DFT results

Q: What does PBEsol0 give for alpha-PbCsBr₃?
A: The calculated band gap is 2.60 eV.

Q: What does PBE0@PBE give for the (110) theta-Al₂O₃ surface (C2/m) (8.6 Å thin film)?
A: The calculated band gap is 5.69 eV.
When bulk Al2O3 (θ, C2/m) is measured, the band gap is 7.4 eV.

Q: What does LDA give for LiNbO3 (R3m)?
A: The calculated band gap is 2.54 eV.
Measurements on LiNbO3 (R3c) find an optical gap of 3.7 eV (single crystal).

Q: What does PBE+D3(BJ) give for the (101) defect stannite Ga₂ZnS₄ surface (18.6 Å thin film)?
A: The calculated band gap is 2.05 eV.

Task: estimate the HSEsol result for W2MoSi6 (C222).
Answer: calculated band gap 0.36 eV

Q: What does r2SCAN give for a (100) film of LaScTe (about 9 Å thick (on the ordered crystal's own axes))?
A: The calculated band gap is 0.00 eV.

Q: What does LDA give for the (001) MoW₂ surface (Fmmm) (6.7 Å thin film)?
A: The calculated band gap is 0.00 eV.

Task: estimate the PBE result for the (11-20) surface of Cd2SSe (P3m1) (4.3 Å film).
Answer: calculated band gap 2.22 eV

Task: estimate the PBE result for a sheet of YCl (R-3m) (1 layer).
Answer: calculated band gap 0.00 eV

Q: What does PBE give for FeScHf₅Sb₂ (Amm2)?
A: The calculated band gap is 0.00 eV.

Task: estimate the HSE06@PBE result for the (0001) Lu₂O₃ surface (P-3m1) (5.6 Å thin film).
Answer: calculated band gap 5.48 eV
Measurements on bulk Lu2O3 (cubic, Ia-3) find a band gap of 5.8 eV.

Q: What does PBE0@PBE give for CdBi₂S₄ (I-42d)?
A: The calculated band gap is 2.11 eV.

Task: estimate the PBE0@PBE result for a sheet of In2GaSb3Te9.
Answer: calculated band gap 0.94 eV

Task: estimate the LDA result for an atomically thin sheet of alpha-GeSe (Pnma) (N = 4 layers).
Answer: calculated band gap 0.77 eV
In experiments on GeSe (Pnma), the band gap is 1.26 eV (nanostructure, 4 layers, diffuse reflectance).

Q: What does HSE06 give for SnCs₂BrCl₂I₃ (Cm)?
A: The calculated band gap is 1.58 eV.

Q: What does LDA give for a sheet of Ta4MoS10 (Cm) (1 layer)?
A: The calculated band gap is 0.00 eV.

Task: estimate the LDA result for an atomically thin sheet of ordered GaTe₀.₁₂₅Se₀.₃₇₅S₀.₅.
Answer: calculated band gap 1.80 eV

Task: estimate the HSE06 result for a sheet of Sb2Te3 (R-3m) (1 layer).
Answer: calculated band gap 1.02 eV
Measurements on bulk Sb2Te3 (tetradymite, R-3m) find a band gap of 0.3 eV (298 K).

Task: estimate the PBEsol result for the (10-10) h-RuZrP surface (22.2 Å thin film).
Answer: calculated band gap 0.00 eV
When bulk RuZrP (hexagonal ZrRuSi type (ordered Fe2P), P-62m) is measured, the band gap is 0 eV (a metal, no gap).

Task: estimate the HSE06@PBE result for NbBiCs₄Br₄Cl₈ (C2/m).
Answer: calculated band gap 1.73 eV

Q: What does PBE give for the (11-20) Cd₂CaAs₂ surface (P-3m1) (8.9 Å thin film)?
A: The calculated band gap is 0.39 eV.

Task: estimate the r2SCAN result for an atomically thin sheet of 3R-MoS₂ (R3m) (N = 4 layers).
Answer: calculated band gap 0.99 eV

Task: estimate the PBE0@PBE result for ordered Ga₀.₅Al₀.₅As₀.₅Sb₀.₅ (R3m).
Answer: calculated band gap 1.65 eV

Task: estimate the SCAN result for the (001) rock-salt SnTe surface (Fm-3m) (19.2 Å thin film).
Answer: calculated band gap 0.39 eV
Measurements on bulk SnTe (NaCl type, Fm-3m) find a band gap of 0.18 eV (300 K).